Simulation summary

crystal & symmetry & case & theory & remark & result & lab value \\
\hline
MoRe$_2$Se$_4$ & P1 & W$_{Re}$ (site 2 of 4), 1/8 substitution & DFT (PBEsol) & - & calculated width of the largest electronic gap close to E$_F$ 0.866 eV; calculated HOMO-LUMO gap 0.000 eV & - \\
ordered CuIn$_{0.5}$Al$_{1.5}$(110) & Fmm2 & film thickness 8.8 Å & PW91 & - & work function φ 4.05 eV & - \\
Cd$_4$MnTe$_5$ & I$\bar{4}$ & neutral V$_{Te}$ (next to 4 Cd), 30-site supercell & DFT (PBE) & - & calculated width of the largest electronic gap close to E$_F$ 0.884 eV; calculated HOMO-LUMO gap 0.884 eV & undoped Cd4MnTe5 (alloy, F-43m): band gap 1.72 eV (UV-visible-NIR absorption edge) \\
MnRh2Ti & Fm-3m & neutral Mn-on-Rh antisite, 32-atom cell & DFT (PBEsol) & - & mean radial shift ⟨Δr⟩ of the defect's first neighbours (negative if inward) -0.056 Å; largest atomic shift in the host crystal 0.061 Å & - \\
lithium iodide & - & (110)-oriented slab, approx. thickness 10 Å, Na instead of the outermost Li & DFT (PBEsol) & - & nearest-neighbor distance averaged over all atoms 2.939 Å; vertical height h between the lowest and highest atoms 8.721 Å; substituent–host NN distance in the slab 2.955 Å & - \\
Pb$_3$ICl$_5$ & - & two-dimensional crystal & DFT (PBEsol) & doubtful & electron affinity χ 4.09 eV & - \\
Fe$_2$Co$_3$Al & P4/mmm & - & DFT (r2SCAN) & - & average DOS within approximately ±0.4 eV of the Fermi level 0.260 states/eV per atom; spin polarisation of the electronic states near the Fermi level 16.11 %; maximum local spin moment 3.003 μB & - \\
ZrSnS$_4$ & - & two-dimensional crystal & DFT-LDA & - & formation enthalpy -0.98 eV per atom & - \\
rhombohedral Bi2Se3 & R-3m & sheet, 2 layers & DFT-LDA & - & electron affinity χ 5.16 eV & - \\
L12 Ni3Pt & Pm-3m & - & MEAM (force field) & - & volume per atom 12.0 Å3/atom & - \\
TiRuSi & - & (001)-oriented slab, approximately 7 Å thick, indexed in the ordered unit cell, with Al on the outermost Si sites & DFT (PBE) & - & nearest-neighbor distance averaged over all atoms 2.460 Å; vertical height h between the lowest and highest atoms 6.019 Å; substituent–host NN distance in the slab 2.471 Å & - \\
Ga$_2$Al$_3$As$_3$Sb$_2$(11$\bar{2}$0) & R3m & film thickness 6.2 Å & DFT (PBEsol) & - & γ$_{surf}$ 0.66 J/m^2 & - \\